formula & space group & observed & functional & remark & volume [Å³ per atom] \\
\hline
NbNiCuAl & I-4m2 & - & r2SCAN+rVV10 & - & 13.4 \\
trigonal Co1 Cs2 F1 S1 Se1 & #156 & - & r²SCAN & - & 23.3 \\
tetragonal Cd3 Ge1 La4 & #123 & - & SG4 & - & 27.9 \\
Rb2NaIrCl6 & P-3m1 & - & GGA-PBEsol & - & 28.3 \\
rhombohedral Cu1 Pt3 & #166 & - & GGA-PBEsol & - & 14.2 \\
tetragonal Cu1 Ni1 Ti4 & #123 & - & EAM (force field) & doubtful: it relaxed to a cell whose proportions differ from the given one's by over 8% & 15.5 \\
tetragonal Ba4 Bi1 Li4 Sb3 & #107 & - & GGA-PBEsol & - & 30.3 \\
tetragonal P1 S1 Y1 & #129 & - & r2SCAN+D3(BJ)-ATM & - & 19.2 \\
tetragonal Li2SeO4 (lithium selenate) & #91 & Li2SeO4 (R-3): volume 12.41 Å³/atom (diffraction) & GGA-PBEsol & - & 9.8 \\
tetragonal Cu2 Sc3 & #123 & - & GGA-PBEsol & - & 18.0 \\
cubic Ag1 Ta1 & #221 & - & WC & - & 17.3 \\
Al4NAsBiSb & Pm & - & GGA-PBEsol & - & 23.8 \\